DFT results

Task: estimate the r²SCAN result for MoN2 (space group P63/mmc) (-1.2% uniaxial strain along [11-20]).
Answer: energy relative to the unstrained cell 2.115 meV/atom and uniaxial stress, positive in tension -5.718 GPa

Q: What does r2SCAN+rVV10 give for NiTa2S6 (space group P42/mnm)?
A: The computed band gap is 0.0 eV.

Task: estimate the GGA-PBEsol result for ZrMoPt4 (space group Pmmm) (remark: without LO-TO splitting).
Answer: top optical phonon 214 cm⁻¹

Q: What does r²SCAN give for CdSbP (space group C2)?
A: The volume is 27 Å³ per atom.

Task: estimate the r²SCAN result for ordered Mg0.75Zn0.25O (space group P-6m2) (at 3 GPa).
Answer: computed smallest direct gap 3.380 eV

Q: What does HSE12+SOC give for Ti6HfNb2In3 (space group Cmmm) (-1.2% biaxial strain in the (001) plane)?
A: The volume is 18 Å³ per atom.

Task: estimate the vdW-DF result for InSb2O4Br (space group P4/mmm).
Answer: volume 18 Å³ per atom

Q: What does GGA-PBEsol give for IrRhPt10 (space group C2/m) (+4.5% biaxial strain in the (001) plane, other dimensions held)?
A: The density of states within about 0.4 eV of the Fermi level is 1.671 states/eV per atom, the energy relative to the unstrained cell is 102.7 meV/atom and the mean in-plane stress, positive in tension is 21.66 GPa.

Q: What does GGA-PBEsol give for Ta2Al (space group P63/mmc)?
A: The density of states within about 0.2 eV of the Fermi level is 0.645 states/eV per atom.

Task: estimate the r²SCAN result for Be2Zn3CdSe3STe2 (space group P1) (remark: doubtful).
Answer: hole mass (harmonic mean over directions) 0.328 m_e

Task: estimate the GGA-PBEsol result for TaCr2 (space group Fd-3m) (-2% uniaxial strain along [111]).
Answer: volume 13 Å³ per atom
Experiment gives unstrained TaCr2 (P63/mmc) a volume of 14.11 Å³/atom (diffraction).

Task: estimate the MACE-MPA-0 (machine-learned potential) result for MgZnSb2O7 (space group C2).
Answer: highest zone-centre vibration of the computed cell 854.6 cm⁻¹ and energy of mixing from Mg2Sb2O7 and Zn2Sb2O7 in the C2/m structure 3.533 meV/atom